1. YHOS (space group P21/m), (010) facet, 5.8 Å film: r²SCAN+D3(BJ)-ATM ionization potential (IP) 4.99 eV
2. ZnSe (zinc(II) selenide) (space group R3m), (11-20) facet, 8.0 Å film: HSEsol ionization potential (IP) 6.48 eV; vs lab value: ZnSe (phase not stated): ionisation energy = 6.82 eV (photothreshold)
3. CaZn2Sb2 (space group Amm2), (110) surface, 12.2 Å film: optPBE-vdW (remark: doubtful: the cells may differ in a second way, such as a distortion that only some of them made, so their differences needn't come from the stated change) ionization potential (IP) 4.38 eV
4. K2CdO2 (space group Pbcn), (010) facet, 6.1 Å film: HISS (remark: doubtful: the cells may differ in a second way, such as a distortion that only some of them made, so their differences needn't come from the stated change) ionization potential (IP) 3.62 eV
5. Pt3SeS5 (space group Cm), sheet, 2 layers: rev-vdW-DF2 (remark: doubtful) ionization potential (IP) 5.49 eV
6. rutile (titania), (110) facet, 6.5 Å film: r²SCAN ionization potential (IP) 7.85 eV; vs lab value: ionisation energy = 8 eV ((110) face)
7. Pb2PdCl6 (space group P21/c), (001) facet, 8.1 Å film: HSE06 ionization potential (IP) 7.56 eV
8. SnZnO2 (space group P-1), (001) facet, 22.2 Å film: HSE06 ionization potential (IP) 5.78 eV
9. ordered InP0.8As0.2 (space group R-3m), (11-20) facet, 3.9 Å film: HSE06 ionization potential (IP) 4.78 eV
10. Ba2GeO4 (space group I4/mmm), (001) surface, 19.4 Å film: HSE06 ionization potential (IP) 3.83 eV
11. Ag2PbMnCl6 (space group R-3), (11-20) surface, 13.3 Å film: GGA-PBEsol ionization potential (IP) 5.83 eV
12. RbSb (space group P21/c), (010) facet, 7.2 Å film: r²SCAN ionization potential (IP) 2.94 eV
13. AgInSeTe (space group R3m), (11-20) facet, 8.9 Å film: HSE06 ionization potential (IP) 5.61 eV
14. InSe3 (space group P1), ultrathin sheet, 2 layers: mTASK (remark: doubtful) ionization potential (IP) 5.11 eV
15. Cs2ThI6 (space group P-3m1), (10-10) surface, 14.5 Å film: HISS+SOC ionization potential (IP) 6.42 eV
16. Pb7S2Se2Te3 (space group P-1), (110) facet, 8.5 Å film: HISS+SOC ionization potential (IP) 5.13 eV
17. Ba3Se2Po (space group P-3m1), (10-10) surface, 12.3 Å film: HISS+SOC ionization potential (IP) 4.30 eV
18. CoAlCl6, substitutional Rh impurity at the Co site in a sheet, 1 in 4: HSE06 ionization potential (IP) 8.25 eV
19. Zn2TaN3 (space group Cmc21), (100) facet, 14.6 Å film: GGA-PBEsol ionization potential (IP) 5.71 eV
20. SrZn2F6 (space group P-31m), (11-20) surface, 10.6 Å film: GGA-PBEsol ionization potential (IP) 7.73 eV
21. In2GaP2As (space group Cm), (010) surface, 10.2 Å film: LDA ionization potential (IP) 5.12 eV
22. SrAl2As2 (space group P63/mmc), (11-20) facet, 4.0 Å film: LDA ionization potential (IP) 3.68 eV
23. BaZnO2 (barium zinc oxide) (space group Pnma), (100) facet, 14.9 Å film: PBEsol+D3(BJ) ionization potential (IP) 2.46 eV
24. In2Ga4Te5Se (space group Cm), ultrathin sheet, 1 layer: LDA (remark: doubtful) ionization potential (IP) 5.17 eV
25. SrWO4 (strontium tungsten oxide) (space group P2/c), (010) facet, 17.3 Å film: GGA-PBEsol ionization potential (IP) 6.94 eV
26. ordered CdS0.2Te0.8 (space group Cm), (010) facet, 4.5 Å film: r²SCAN+D4 ionization potential (IP) 5.73 eV
27. GaB2P2Sb (space group P3m1), (11-20) facet, 7.2 Å film: r²SCAN+D4 ionization potential (IP) 5.06 eV
28. Hf2ZrTiSe8 (space group P2/m), ultrathin sheet, 2 layers: r²SCAN ionization potential (IP) 5.70 eV
29. Ag2TeI4 (space group I4/m), (101) surface, 11.0 Å film: HSE06 ionization potential (IP) 6.16 eV
30. GeTe (germanium monotelluride), ultrathin sheet: rev-vdW-DF2 ionization potential (IP) 4.84 eV
31. alpha-sodium metathioantimonite, (001) facet, 14.2 Å film: r²SCAN+rVV10+SOC ionization potential (IP) 4.90 eV
32. CaF2 (space group Fm-3m), (311) surface, 4.9 Å film: HSE06 ionization potential (IP) 8.05 eV; vs lab value: CaF2 (Fm-3m): ionisation energy = 11.96 eV (printed as work function, Fermi energy plus half the gap)